First-principles data

Compound; Space group; System; Method; Remark; Result; experiment
brannerite-type CuV2O6; C2/m; -; GGA-PBEsol; not the ground state; maximum spin magnetic moment on a single atom 0.570 μB; CuV2O6 (triclinic, P-1): ordered moment = 0.7 μB (for Cu, 0 K, powder neutron diffraction with NMR extrapolation)
cubic Bi12 Eu1 Pd4; Im-3; -; PBE+U; -; maximum spin magnetic moment on a single atom 6.760 μB; -
monoclinic Ge1 Ni8 Si7; Pm; -; GGA-PBE; -; "lattice parameter a 5.237 Å; unit cell dimension b 3.352 Å; lattice constant c 11.31 Å; volumetric mass density 6.178 g/cc; average nearest-neighbor distance ⟨dNN⟩ 2.297 Å; interaxial angle β in the conventional cell 90.04 deg"; -
monoclinic Al5 Cd3; P2/m; -; r²SCAN; -; "lattice parameter a 4.862 Å; unit cell dimension b 2.996 Å; lattice constant c 10.37 Å; volumetric mass density 5.203 g/cc; average nearest-neighbor distance ⟨dNN⟩ 2.847 Å; interaxial angle β in the conventional cell 93.88 deg"; -
B20 CoSi; P213; -; GFN1-xTB (tight binding); -; lowest zone-centre optic mode frequency (negative when imaginary) 164.9 cm-1; -
BaTaO3; Pm-3m; -; optB88-vdW; -; "density of states within about 0.2 eV of the Fermi energy 0.241 states/eV per atom; Hill shear modulus 101.3 GPa; Hill-averaged Young's modulus 256.6 GPa; elastic stiffness c11 356.1 GPa; elastic stiffness c12 97.12 GPa; elastic stiffness c44 85.87 GPa"; -
InScO3; P63/mmc; -; GGA-PBEsol; without LO-TO splitting; ω_max(Γ) 634 cm-1; -
La2O2Se; P-3m1; -3% biaxial strain in the (0001) plane; GGA-PBEsol; -; "strain energy 22.80 meV per atom; ⟨σ∥⟩ (tension positive) -6.263 GPa"; -
ZrO2; P42/nmc; at 4 GPa; GGA-PBE; -; "lowest zone-centre optic mode frequency (negative when imaginary) 102.2 cm-1; ε∞ (isotropic average) 5.513; n∞ (orientational average) 2.348; refractive index difference ne − no -0.140"; "ZrO2 (baddeleyite, P21/c) at ambient pressure: size of the birefringence = 0.07 (greatest minus least index); ZrO2 (tetragonal, P42/nmc): refractive index = 2.05 (film, visible region, approximate); ZrO2 (tetragonal, P42/nmc) at ambient pressure: electronic permittivity = 4.9 (orientation average)"
hexagonal Ag1 Co3 Cu3 Ni1; P-6m2; -; GGA-PBE; doubtful: it includes the strain energy of another functional's geometry; enthalpy of formation 0.23 eV/atom; -
HfZr2N3; P-6m2; +1% biaxial strain in the (0001) plane, other dimensions held; RPBE; -; density of states within about 0.4 eV of the Fermi energy 0.249 states/eV per atom; -
monoclinic Co1 Ge1 Pb1 Tm2; C2/m; -; GGA-PBE; -; enthalpy of formation -0.50 eV/atom; -
monoclinic Ga4 Ni3; C2/m; -; GGA-PBEsol; -; "min. Ga–1NN distance 2.388 Å; largest Ga–ligand distance in the first coordination shell 2.528 Å"; -
CsCl-type TiRu; -; +3% uniaxial strain along [001]; r²SCAN; -; lowest zone-centre optic mode frequency (negative when imaginary) 216.9 cm-1; -
orthorhombic Ca1 Cd1 O8 S2; Amm2; -; LDA; doubtful: it includes the strain energy of another functional's geometry; enthalpy of formation -2.12 eV/atom; -
Li2InFeO4; I-4m2; +2.4% shear strain between [100] and [001]; LDA; -; "density of states within about 0.2 eV of the Fermi energy 0.560 states/eV per atom; near-EF spin polarization -74.75 %; maximum spin magnetic moment on a single atom 2.393 μB; strain energy 1.213 meV per atom; shear stress τ 1.740 GPa"; -